DFT results

PET-MAD-S 1.6 (machine-learned potential) predicts that Pd9AgBi2 (P4/mmm) (at 2 GPa) has a V/N of 16.5 Å³/atom.
SevenNet-l3i5 (machine-learned potential) gives Co2Ni2PtAl5 (P2/m) a V/N of 12.5 Å³/atom.
DFT (PBEsol) gives La5SbBi4 (I4/m) (+1% uniaxial strain along [001]) a V/N of 35.1 Å³/atom.
DFT (PBEsol) gives ZrNbC (P-3m1) (at 2.5 GPa) a V/N of 14.9 Å³/atom.
MACE-MPA-0 (machine-learned potential) gives MoCrPt6 (P4/mmm) (+2% biaxial strain parallel to (100)) a V/N of 15.7 Å³/atom.
HSE06 hybrid DFT gives ordered Ga0.8Al0.2As0.6Sb0.4 (Imm2) (at 2 GPa) a V/N of 24.4 Å³/atom.
MACE-MPA-0 (machine-learned potential) gives Sc2In3YP6 (P3m1) a V/N of 20.8 Å³/atom.
r2SCAN+D3(BJ) predicts that cyclohexasulfur (sulfur) (-0.75% biaxial strain parallel to (11-20)) has a V/N of 22.8 Å³/atom. As measured, unstrained S (R-3) has a volume of 23.56 Å³/atom (183 K, diffraction).
r2SCAN meta-GGA predicts that NiSeO (P2_13) has a V/N of 12.8 Å³/atom.
DFT (PBEsol) gives RuCoNi2Si8 (R-3m) (at 9 GPa) a V/N of 12.7 Å³/atom.
r2SCAN+rVV10 predicts that HgRhF6 (R-3) has a V/N of 13.5 Å³/atom.
DFT (PBEsol) predicts that SmScP2 (R-3m) has a V/N of 20.7 Å³/atom.
PET-MAD-S 1.6+D3(BJ) (machine-learned potential) gives ScAlBr6 (Fm-3m) a V/N of 33.6 Å³/atom.
CHGNet 0.3.0 (machine-learned potential) gives Pb4SnSe2Te3 (R-3m) (+0.75% biaxial strain parallel to (0001)) a V/N of 32.8 Å³/atom.
PET-OMat-S+D3(BJ) (machine-learned potential) predicts that C2H6Hg2O6S2 (C2/c) (at 6 GPa) has a V/N of 10.5 Å³/atom.
DFT-LDA gives Ba5AuZn4 (P4/mmm) a V/N of 30.2 Å³/atom.
r2SCAN meta-GGA predicts that Sn13C (I-4m2) (at 2 GPa) has a V/N of 31.0 Å³/atom.
r2SCAN meta-GGA gives AuPTe (Cm) (remark: doubtful: it relaxed to a cell whose proportions differ from the given one's by over 8%) a V/N of 24.5 Å³/atom.
TM gives MoMnFeGa (F-43m) a V/N of 12.3 Å³/atom.
r2SCAN meta-GGA gives calcium hexafluorosilicate (CaSiF6) (R-3) (+2% [0001] uniaxial strain) (remark: doubtful: it relaxed to a cell whose proportions differ from the given one's by over 8%) a V/N of 13.1 Å³/atom.
r2SCAN+rVV10 gives Pb2H6Zn (P21/c) a V/N of 14.5 Å³/atom.
r2SCAN meta-GGA gives Ti2InTe4 (P2/m) a V/N of 31.0 Å³/atom.
PET-OMat-S (machine-learned potential) gives Al2B3As3Sb2 (Imm2) (+2% [010] uniaxial strain) a V/N of 19.7 Å³/atom.
r2SCAN meta-GGA predicts that La4RhAg3 (Pmm2) (-1.5% biaxial strain parallel to (100)) has a V/N of 27.3 Å³/atom.